Computed values

intermetallic Sc2Al (space group I4/mmm)
functional: r2SCAN
average volume per atom: 21 Å3/atom

Ruddlesden-Popper O4Sr2Ti (space group I4/mmm)
functional: PET-OMAD-S (machine-learned potential)
remark: without LO-TO splitting
top zone-centre optical mode: 542 cm⁻¹
measured: highest zone-centre phonon = 578 cm⁻¹ (powder, Raman)

Sc5Ir (space group C2/m)
functional: PET-MAD-S 1.6 (machine-learned potential)
average volume per atom: 22 Å3/atom

w-BN (space group P63mc), [11-20]–[1-100] shear strain: +0.75%
functional: HSE06
computed smallest direct gap: 10.01 eV
energy relative to the unstrained structure: 0.439 meV atom⁻¹
shear stress τ: 3.216 GPa
measured: BN (hexagonal (h-BN), P63/mmc): smallest direct gap = 6.45 eV (film, doped, 300 K, photocurrent excitation spectroscopy)

Ti3Ir2In3 (space group P-62m)
functional: HISS
computed bandgap energy: 0.0 eV

MgLi2SnTe4 (magnesium lithium tin telluride) (space group I-4)
functional: HSE06
formation enthalpy: -0.8 eV per atom

CoAg7 (space group Fmmm)
functional: r2SCAN+rVV10
D(E) averaged from about 0.4 eV below to about 0.4 eV above EF: 0.304 states/eV per atom
maximum site-projected spin moment: 2.051 Bohr magnetons

Zn3Al (space group R-3m)
functional: PBEsol
average volume per atom: 15 Å3/atom